First-principles data

HSE06+D3 predicts that monoclinic C10H9BrClNO2 (space group P21, monoclinic) (at 8 GPa) has a lattice constant a of 5.429 Å, a lattice parameter b of 6.973 Å, a c lattice constant of 10.71 Å, a mass density of 2.391 g/cc, a mean NN distance of 1.186 Å and a minimum distance from C to its nearest neighbors of 1.076 Å. As measured, C10H9BrClNO2 (P21) has a = 5.928, b = 7.668, c = 11.353 Å (single crystal, 110 K, single-crystal X-ray diffraction, on the paper's own axes).

r²SCAN predicts that Cd3Hg2ZnTe6 (space group Cm) has a lattice constant a of 19.97 Å, a lattice parameter b of 4.588 Å, a c lattice constant of 9.195 Å, a mass density of 6.357 g/cc, a mean NN distance of 2.775 Å and a lattice angle β of the conventional cell of 103.3 deg.

r²SCAN predicts that InGa3PNAs2 (space group Pmm2) has a lattice constant a of 3.844 Å, a lattice parameter b of 3.846 Å, a c lattice constant of 10.84 Å, a mass density of 5.377 g/cc and a mean NN distance of 2.308 Å.

r²SCAN gives orthorhombic NiCu5 (space group Cmmm, orthorhombic) (at 2.5 GPa) a lattice constant a of 3.561 Å, a lattice parameter b of 10.57 Å, a c lattice constant of 3.528 Å, a mass density of 9.410 g/cc, a mean NN distance of 2.486 Å and a minimum distance from Ni to its nearest neighbors of 2.484 Å.

HSE gives NaSrHgBi (space group F-43m) a lattice constant a of 7.924 Å, a mass density of 6.945 g/cc, a mean NN distance of 3.431 Å, a minimum distance from Hg to its nearest neighbors of 3.431 Å and a maximum distance from Hg to its first-shell neighbors of 3.431 Å.

r²SCAN predicts that Na2LiNiH6 (space group Fm-3m) (at 3 GPa) has a lattice constant a of 6.894 Å, a mass density of 2.385 g/cc, a mean NN distance of 1.769 Å, a minimum distance from Na to its nearest neighbors of 2.443 Å and a maximum distance from Na to its first-shell neighbors of 2.443 Å.

r²SCAN gives tetragonal Pd2CuGa (space group P4/mmm, tetragonal) (+1.6% biaxial strain in the (001) plane) a lattice constant a of 4.047 Å, a c lattice constant of 3.388 Å, a mass density of 10.36 g/cc, a mean NN distance of 2.639 Å, a minimum distance from Pd to its nearest neighbors of 2.639 Å and a maximum distance from Pd to its first-shell neighbors of 2.862 Å.

r²SCAN predicts that trigonal Sr2AgHgBi2 (space group P3m1, trigonal) (-0.75% biaxial strain in the (0001) plane) has a lattice constant a of 4.880 Å, a c lattice constant of 18.32 Å, a mass density of 7.922 g/cc, a mean NN distance of 3.082 Å, a minimum distance from Ag to its nearest neighbors of 2.819 Å and a maximum distance from Ag to its first-shell neighbors of 2.823 Å.

HSE gives langasite-type La3Ga5SnO14 (-2% biaxial strain in the (0001) plane) a lattice constant a of 8.115 Å, a c lattice constant of 5.241 Å, a mass density of 6.155 g/cc, a mean NN distance of 1.919 Å, a minimum distance from Ga to its nearest neighbors of 1.805 Å and a maximum distance from Ga to its first-shell neighbors of 1.860 Å. Experiment gives unstrained La3Ga5SnO14 (P321) a = 8.251, c = 5.146 Å (diffraction).

HSE gives trigonal CsTlSnF6 (space group P312, trigonal) a lattice constant a of 6.628 Å, a c lattice constant of 5.726 Å, a mass density of 4.345 g/cc and a mean NN distance of 2.194 Å.

r²SCAN predicts that hexagonal Sc3GeN2 (space group P63/mmc, hexagonal) (at 1.5 GPa) has a lattice constant a of 3.216 Å, a c lattice constant of 18.66 Å, a mass density of 4.679 g/cc, a mean NN distance of 2.317 Å, a minimum distance from Ge to its nearest neighbors of 2.856 Å and a maximum distance from Ge to its first-shell neighbors of 3.216 Å.

GGA-PBEsol gives trigonal U4ReOsAl6 (space group P-3m1, trigonal) (+3% uniaxial strain along [0001]) a lattice constant a of 5.171 Å, a c lattice constant of 9.251 Å, a mass density of 11.55 g/cc, a mean NN distance of 2.753 Å, a minimum distance from Os to its nearest neighbors of 2.742 Å and a maximum distance from Os to its first-shell neighbors of 3.011 Å.

GGA-PBEsol gives Gd2CoAl4Si2 (space group I4/mmm) a lattice constant a of 4.069 Å, a c lattice constant of 19.32 Å, a mass density of 5.582 g/cc, a mean NN distance of 2.592 Å, a minimum distance from Al to its nearest neighbors of 2.408 Å and a maximum distance from Al to its first-shell neighbors of 3.067 Å. As measured, it has a = 4.11, c = 19.415 Å (295 K, powder X-ray diffraction).

r²SCAN gives orthorhombic Sc2Ni2Ge3 (space group Cmcm, orthorhombic) a lattice constant a of 3.935 Å, a lattice parameter b of 17.03 Å, a c lattice constant of 6.564 Å, a mass density of 6.421 g/cc, a mean NN distance of 2.480 Å and a minimum distance from Ni to its nearest neighbors of 2.345 Å.

r²SCAN gives trigonal SrFeCr2O8 (space group P-3m1, trigonal) (-2% uniaxial strain along [11-20]) a lattice constant a of 5.419 Å, a c lattice constant of 6.787 Å, a mass density of 3.669 g/cc, a mean NN distance of 1.753 Å, a minimum distance from O to its nearest neighbors of 1.623 Å and a maximum distance from O to its first-shell neighbors of 1.666 Å.

r²SCAN gives orthorhombic iridium diboride (IrB2) (space group Pmmn, orthorhombic) a lattice constant a of 3.154 Å, a lattice parameter b of 4.531 Å, a c lattice constant of 4.022 Å, a mass density of 12.36 g/cc, a mean NN distance of 1.925 Å and a minimum distance from Ir to its nearest neighbors of 2.154 Å.

r²SCAN predicts that orthorhombic WIr5 (space group Amm2, orthorhombic) (-1.2% biaxial strain in the (100) plane) has a lattice constant a of 4.435 Å, a lattice parameter b of 2.725 Å, a c lattice constant of 14.18 Å, a mass density of 22.20 g/cc, a mean NN distance of 2.705 Å and a minimum distance from W to its nearest neighbors of 2.688 Å.

r²SCAN predicts that monoclinic ordered Sn0.125Ge0.875Se0.125Te0.875 (space group Cm, monoclinic) has a lattice constant a of 15.02 Å, a lattice parameter b of 4.191 Å, a c lattice constant of 14.52 Å, a mass density of 5.883 g/cc, a mean NN distance of 2.781 Å and a lattice angle β of the conventional cell of 98.92 deg.

GGA-PBEsol predicts that Nb2MoRu (space group Fm-3m) has a lattice constant a of 6.324 Å, a mass density of 10.05 g/cc and a mean NN distance of 2.739 Å.

HSE gives rhombohedral ZnGa2SnO6 (space group R3, rhombohedral) (+1% uniaxial strain along [11-20]) a lattice constant a of 5.134 Å, a c lattice constant of 13.73 Å, a mass density of 6.623 g/cc, a mean NN distance of 1.952 Å, a minimum distance from Zn to its nearest neighbors of 2.026 Å and a maximum distance from Zn to its first-shell neighbors of 2.278 Å.

r2SCAN+D3(BJ) gives rhombohedral ordered Zr0.75Ti0.25S2 (space group R-3m, rhombohedral) (at 1 GPa) a lattice constant a of 7.194 Å, a c lattice constant of 17.45 Å, a mass density of 3.681 g/cc and a mean NN distance of 2.486 Å.

r²SCAN predicts that antiperovskite Ca3SnO (at 2 GPa) has a lattice constant a of 4.777 Å, a mass density of 3.884 g/cc, a mean NN distance of 2.586 Å, a minimum distance from Sn to its nearest neighbors of 3.378 Å, a maximum distance from Sn to its first-shell neighbors of 3.378 Å and a relative volume change of -3.056 %. When Ca3SnO (Pm-3m) at ambient pressure is measured, a = 4.827 Å (single crystal, 295 K, single-crystal X-ray diffraction).

r2SCAN+D3(BJ) predicts that trigonal ordered HfTaS2.5Se1.5 (space group P3m1, trigonal) (at 3 GPa) has a lattice constant a of 3.501 Å, a c lattice constant of 23.04 Å, a mass density of 7.577 g/cc, a mean NN distance of 2.516 Å, a minimum distance from S to its nearest neighbors of 2.475 Å and a maximum distance from S to its first-shell neighbors of 2.490 Å.

HSE predicts that monoclinic indium disilicate (In2Si2O7) (space group C2/m, monoclinic) (at 3 GPa) has a lattice constant a of 6.601 Å, a lattice parameter b of 8.580 Å, a c lattice constant of 4.688 Å, a mass density of 5.101 g/cc, a mean NN distance of 1.707 Å and a mean In-site bond distance (CN = 6) of 2.161 Å. Experiment gives In2Si2O7 (C2/m) a = 6.626, b = 8.604, c = 4.707 Å (single crystal, 300 K, single-crystal X-ray diffraction, on the paper's own axes). Experiment gives In2Si2O7 (C2/m) at ambient pressure a density of 5112 kg/m³, or 5.112 g/cm³.